Compound	Space group	Case	Theory	Remark	Work function [eV]	lab value
orthorhombic TiSi(010)	Cmmm	film thickness 12.3 Å	DFT-PBE	-	3.6	-
rhombohedral YLaGeI2	R3m	two-dimensional (2D) nanosheet, layer count 2	DFT (LDA)	doubtful	5.0	-
Mo2SiGe	-	(100) thin film, ~10 Å thick	DFT-PBE	-	4.3	-
monoclinic PtIrGeSi(010)	P2_1/m	film thickness 7.2 Å	revPBE	-	4.5	-
ThRu2Ge2	I4/mmm	(100) surface, 8.5 Å film	r²SCAN+D3(BJ)+SOC	-	4.3	-
rhombohedral TaS2	R-3m	two-dimensional (2D) nanosheet, layer count 4	rev-vdW-DF2	-	5.3	TaS2 (P63/mmc): work function = 5.6 eV
CoSi2	-	(111) thin film, ~12 Å thick	revPBE	-	4.9	-
Mn2CoNiP2	Pmn21	(100) surface, 3.4 Å film	DFT-PBEsol	-	4.7	-
VF4	-	Mo(V) in a sheet, substitution level 1/4	DFT (LDA)	-	6.6	-
orthorhombic WTaGe2Si2(010)	Amm2	film thickness 7.0 Å	DFT (LDA)	-	4.6	-
gray antimony (Sb)	-	(0001)-oriented surface, film thickness 7.4 Å	DFT-PBE	doubtful	4.3	Sb (rhombohedral, R-3m): work function = 4.6 eV
Pt2GeSi	-	(100) thin film, ~8 Å thick ({110} of the parent tetragonal lattice)	DFT-r2SCAN	-	5.0	-